Ba2Ni2Zn [R-3m] / r2SCAN+rVV10 / volume: 28.2 Å³/atom
orthorhombic Nb3GaN [Cmcm] / r2SCAN / volume: 14.5 Å³/atom
GaAl3P4 [P-43m] / HSE06 / volume: 20.5 Å³/atom
rhombohedral Li2ZrTeO6 [R3] / HSE06 / volume: 10.7 Å³/atom; vs experiment: volume = 10.69 Å³/atom (diffraction)
monoclinic YZrF7 [P2_1] / r2SCAN0 / volume: 15.3 Å³/atom
Pr2O2Te [I4/mmm] / HSE06 / volume: 21.8 Å³/atom; vs experiment: volume = 21.16 Å³/atom (diffraction)
tetragonal YIr3P [I4mm] / r2SCAN / volume: 16.6 Å³/atom
monoclinic MgTi2O5 [C2/c] / r2SCAN / volume: 10.5 Å³/atom; vs experiment: MgTi2O5 (Cmcm): volume = 11.37 Å³/atom (diffraction)